hybrid DFT (HSE06) run on Rh2AuGe (P4/mmm, No. 123), constrained to the Rh2CuGe lattice (remark: without LO-TO splitting) finished: highest zone-center phonon = 311 cm-1
SevenNet-l3i5+D3(BJ) (machine-learned potential) run on 1T-platinum disulphide, biaxially strained by -3% in the (10-10) plane (remark: without LO-TO splitting) finished: highest zone-center phonon = 315 cm-1 [experiment: PtS2 (P-3m1): highest zone-centre phonon 343 cm⁻¹ (film, Raman)]